Simulation summary

lead monoselenide (space group P6_3/mmc) by DFT (PBEsol) → average volume per atom 28.8 Å³/atom; vs observed: PbSe (Fm-3m): volume 28.45 Å³/atom (120 K, diffraction)
LaLuCu2O2Se2 (space group P4mm), -1% biaxial strain in the (100) plane by DFT (r2SCAN) → average volume per atom 16.7 Å³/atom
BAl3Sb4 (space group R3m), at 0.5 GPa by DFT-LDA → average volume per atom 25.8 Å³/atom
Au2AgCuIn2 (space group C2) by DFT (r2SCAN) → average volume per atom 18.5 Å³/atom
Fe2NiRu5 (space group I4/mmm) by PET-OMat-S (machine-learned potential) → average volume per atom 12.7 Å³/atom
KGaSnS4 (space group I-4) by rev-vdW-DF2 → average volume per atom 28.1 Å³/atom
ordered K0.5Na1.5PtH2 (space group P-4m2) by DFT-LDA → average volume per atom 17.0 Å³/atom
Ag2ZnSiS4 (space group Pc), +3% biaxial strain in the (010) plane by r2SCAN+D3(BJ)-ATM → average volume per atom 21.1 Å³/atom
orthorhombic tridymite (silicon(IV) oxide) (space group C222_1), at 1.5 GPa by DFT (PBEsol) → average volume per atom 14.1 Å³/atom; vs observed: SiO2 (C2221) at ambient pressure: volume 15.08 Å³/atom (diffraction)
La2Au2Zn4InGa (space group C222) by DFT (PBEsol) → average volume per atom 20.2 Å³/atom
MgHfZn (space group P4/nmm) by MACE-MPA-0 (machine-learned potential) (remark: doubtful: it relaxed to a cell whose proportions differ from the given one's by over 8%) → average volume per atom 19.5 Å³/atom
alpha-calcium difluoride, +2% biaxial strain in the (110) plane by PET-OMat-S (machine-learned potential) → average volume per atom 14.3 Å³/atom; vs observed: unstrained CaF2 (Fm-3m): volume 13.59 Å³/atom (diffraction)